First-principles data

formula  space group  system  theory  cell volume per atom [Å3/atom]  lab value
orthorhombic copper gallium telluride  #33  -  DFT (r2SCAN)  27.3  -
paraelectric tin thiohypodiphosphate  -  -  r²SCAN+rVV10  23.0  volume 22.66 Å³/atom (diffraction)
tetragonal Ag4Lu  #87  -  DFT (r2SCAN)  18.6  volume 18.50 Å³/atom (diffraction)
orthorhombic RhLiGeO4  #74  -  DFT (r2SCAN)  10.4  -
Fe2CrMoO6  R3  -  r²SCAN+U  10.5  -
CsAgCl2  Cmcm  -  DFT-PBEsol  28.6  volume 29.84 Å³/atom (diffraction)
cubic SnNi2  #227  -  DFT (r2SCAN)  13.7  -
Ag2Zn3ZrF12  P4/mmm  -  DFT (r2SCAN)  14.7  -
tetragonal cobalt iodide  #82  -  r²SCAN+U  57.1  -
Tl3Ge2F11  P-1  -  DFT (r2SCAN)  15.9  -
orthorhombic MnFe2O6H3  #31  -  r²SCAN+U  8.4  -
Ac2AlTiO6  Cmmm  -  r²SCAN+U  12.3  -
NaCuMnS2  P21/m  -  DFT (r2SCAN)  18.2  -
Ca3Al2B14  I4/mmm  no spin  DFT (r2SCAN)  11.0  -
SrSc2Ac2O7  I4/mmm  -  DFT-PBE  15.1  -
fluorite-type iron disilicide  -  -  DFT (r2SCAN)  12.9  FeSi2 (P4/mmm): volume 12.47 Å³/atom (diffraction)